Calculations on CaCl2 (P-3m1, #164) with r²SCAN+D3(BJ) yield a lowest optical phonon at the zone centre (negative if imaginary) of 168.5 cm⁻¹, a mean lattice thermal conductivity at 300 K of 4.789 W/(m K), a lattice thermal conductivity across the c axis at 300 K of 6.575 W/(m K) and a mean lattice thermal conductivity at 300 K with a single isotope of each element of 4.868 W/(m K). Experimentally, CaCl2 (Pnnm) has a thermal conductivity of 0.04 W/(cm K), or 4 W/(m K).

Calculations on AgIn2Ga3S4Se4 (P2) with PBEsol yield a bulk modulus of 37 GPa.

With LDA, we obtain for Al4PBiSb2 (P-4m2) a mean electron effective mass of 0.10 m_e.

Calculations on ZnCdMgSe3 (R3m, #160) (keeping the MgCdZnS3 lattice) with evGW0@PBEsol yield a calculated smallest direct gap of 2.661 eV.

Calculations on V2TiZrSi2 (P4mm, #99) (keeping the ZrTiTa2Si2 lattice) with revTPSS yield a calculated band gap of 0.00 eV.

Calculations on tetragonal PbTiO3 (P4mm) (+2.4% shear strain between [100] and [001]) with PBE0-1/3 yield a calculated smallest direct gap of 5.246 eV.

With PET-OMAD-S (machine-learned potential), we obtain for SnZnLi (F-43m, #216) a formation energy of -0.03 eV/atom.

Calculations on Bi2Se5 (C2/m) with rVV10 yield a lowest optical phonon at the zone centre (negative if imaginary) of -62.02 cm⁻¹.

Calculations on NiAu3 (P4/mmm) with PBEsol yield a formation energy of 0.04 eV/atom.

Calculations on ZnTaTiC (R3m, #160) with HSE06 yield a density of states within about 0.2 eV of the Fermi level of 0.453 states/eV per atom and a mean Fermi velocity of 4.142 10⁵ m/s.

Calculations on CeRbS2 (R-3m, #166) with MACE-MPA-0 (machine-learned potential) yield a volume of 30.0 Å³/atom. In the lab, it shows a volume of 29.77 Å³/atom (293 K, diffraction).

With HSE06, we obtain for NbMo2ZrN4 (P4/mmm, #123) (remark: doubtful: it includes the strain energy of another functional's geometry) a formation energy of -0.71 eV/atom.

Calculations on GaIn6PAs6 (R3m, #160) with LDA (remark: doubtful: it includes the strain energy of another functional's geometry) yield a formation energy of -0.22 eV/atom.

With r²SCAN, we obtain for Ca2PtO4 (Cmmm) a mean electron effective mass of 1.28 m_e.

With PBEsol, we obtain for AlIn6P5As2 (R3m, #160) a mean electron effective mass of 0.04 m_e.

With PET-OMat-S (machine-learned potential), we obtain for GaLiCs2Cl6 (P-3m1, #164) a bulk modulus of 11 GPa.